When Cu4In2Sn (R-3m, no. 166) is calculated with PBEsol, the atomic volume is 17.0 Å^3/atom.

We ran rev-vdW-DF2 on phosphorus pentaiodide (PI5) (P4/nmm, no. 129) and found that its atomic volume is 38.6 Å^3/atom.

When CaPdMn (Imma) is calculated with PBEsol (remark: not the ground state), the atomic volume is 18.5 Å^3/atom.

When C6H10Cl4N4Pd (P-1, no. 2) is calculated with PET-OMat-S+D3(BJ) (machine-learned potential), the atomic volume is 12.4 Å^3/atom.

We ran r2SCAN on LaRuMnSi2 (C2, no. 5) and found that its atomic volume is 18.0 Å^3/atom.

We ran r2SCAN on NbW2Al (P4/mmm, no. 123) (P4/mmm ordered phase, 33% dissimilar pairs) and found that its atomic volume is 16.2 Å^3/atom.

When Li2AgF3 (P-3m1, no. 164) (at 3 GPa) is calculated with AM05, the atomic volume is 9.8 Å^3/atom.

We ran PBEsol on MnNi5Fe2 (I4/mmm) and found that its atomic volume is 10.8 Å^3/atom.

We ran r²SCAN+D4 on C8H9BrN2O3 (P-1, no. 2) and found that its atomic volume is 10.6 Å^3/atom. As measured, it has a volume of 10.96 Å³/atom (298 K, diffraction).

We ran r²SCAN+D3(BJ)+SOC on LuTaS4 (P2/m, no. 10) and found that its atomic volume is 22.1 Å^3/atom.

When Fe3Ni5 (R-3m) (at 2.5 GPa) is calculated with PET-OMat-S (machine-learned potential), the atomic volume is 10.3 Å^3/atom.

When CsCl-type YPd is calculated with r2SCAN, the atomic volume is 21.4 Å^3/atom.